Computed values

## half-Heusler zirconium nickel tin (space group F-43m)
HSEsol results
isotropic shear modulus: 87.7 GPa
isotropic Young's modulus: 219 GPa
isotropic Poisson's ratio: 0.246
elastic constant C11: 277 GPa
elastic constant C12: 76.5 GPa
elastic constant C13: 76.5 GPa
measured: shear modulus = 75.1 GPa (half-Heusler, isotropic polycrystal, printed as c44, RUS), Young's modulus = 214 GPa (half-Heusler, polycrystal, PECS sintered, RUS), Poisson's ratio = 0.249 (half-Heusler, polycrystal, hot-pressed)

## fluorite-type SrCl2 (space group Fm-3m)
B3LYP results
elastic constant C33: 67.6 GPa
elastic constant C44: 8.4 GPa
elastic constant C66: 8.4 GPa
measured: C44 = 9.72 GPa

## LaNi (space group Cmcm), based on the r2SCAN crystal structure
RPA results
energy of formation: -0.22 eV per atom
measured: formation enthalpy = -49.6 kJ/mol (CrB type)

## Pd₂TiIn (space group Fm-3m)
r²SCAN0 results
net moment: 0.32 μB per atom

## kagome CsTi₃Bi₅
PBE+D3 results
elastic constant C33: 28.2 GPa
elastic constant C44: 13.9 GPa
elastic constant C66: 26.1 GPa

## Na₂ZnGe₂S₆ (space group Cc)
BLYP results
remark: it relaxed far from the starting structure
lattice constant a: 7.585 Å
lattice constant b: 12.816 Å
lattice constant c: 12.223 Å
cell angle β: 104.23 degrees

## fluorite-type AuIn₂
LAK results
volume: 25.5 Å³ per atom
measured: volume = 22.91 Å³/atom (diffraction)

## V₅Ge₃ (space group I4/mcm)
DFT (r2SCAN) results
energy of formation: -0.41 eV per atom
measured: formation enthalpy = -331.8 kJ/mol, or -0.4299 eV/atom (tetragonal, 298 K)

## gold
LAK results
isotropic shear modulus: 11.9 GPa
isotropic Young's modulus: 34.4 GPa
isotropic Poisson's ratio: 0.441
elastic constant C11: 108 GPa
elastic constant C12: 92.7 GPa
elastic constant C13: 92.7 GPa
measured: shear modulus = 27 GPa (fcc), Young's modulus = 74.5 GPa (polycrystal, cast), Poisson's ratio = 0.42, C11 = 190 GPa, C12 = 157 GPa (fcc)

## D022 TaPd₃
hybrid DFT (HSE06) results
lattice constant a: 3.889 Å
lattice constant c: 7.986 Å
measured: a = 3.89 Å (TiAl3 type (DO22))

## CuMnO₂ (space group C2/m)
r²SCAN+D3 results
isotropic shear modulus: 45.2 GPa
isotropic Young's modulus: 122 GPa
isotropic Poisson's ratio: 0.349
elastic constant C11: 138 GPa
elastic constant C12: 61.9 GPa
elastic constant C13: 97.1 GPa

## FeB-type YNi (space group Pnma)
DFT-PBE results
lattice constant a: 7.177 Å
lattice constant b: 4.135 Å
lattice constant c: 5.491 Å
measured: a = 7.12 Å (single crystal, single-crystal rotation and Weissenberg X-ray photographs, on the paper's own axes)

## PbCu₂O₂ (space group C2/c)
RPBE results
volume: 16.7 Å³ per atom
measured: volume = 15.08 Å³/atom (diffraction)

## RDP (RDP) (space group I-42d)
rVV10 results
lattice constant a: 7.569 Å
lattice constant c: 7.262 Å
measured: a = 7.586, c = 7.254 Å (paraelectric tetragonal, 150 K, 5 K above Curie temperature, neutron diffraction)

## B1 lead(II) selenide
MACE-MPA-0 (a learned potential that was trained on PBE), at its own relaxed structure and not DFT's results
energy of formation: -0.58 eV per atom
measured: formation enthalpy = -98.5 kJ/mol (298.15 K, mean of electrochemical cell and calorimetry values)

## chromium difluoride (space group P2₁/c)
r²SCAN+rVV10 results
spin moment of Cr: 3.09 μB
measured: ordered moment = 3.6 μB (monoclinic distorted rutile, for Cr, neutron powder diffraction)